How well do first-principles methods describe RbUO3Cl (P21/m)?

Volume
- calculated, r2SCAN meta-GGA: 21.24 Å³/atom
- calculated, r2SCAN+SOC: 21.18 Å³/atom
- calculated, GGA-PBEsol: 20.72 Å³/atom
- calculated, r2SCAN+rVV10: 20.47 Å³/atom
- calculated, PET-OMat-S (machine-learned potential): 22.2 Å³/atom
- calculated, PBEsol+SOC: 20.74 Å³/atom
- calculated, MACE-MPA-0 (machine-learned potential): 22.69 Å³/atom
- lab: 20.88 Å³/atom (296 K, diffraction)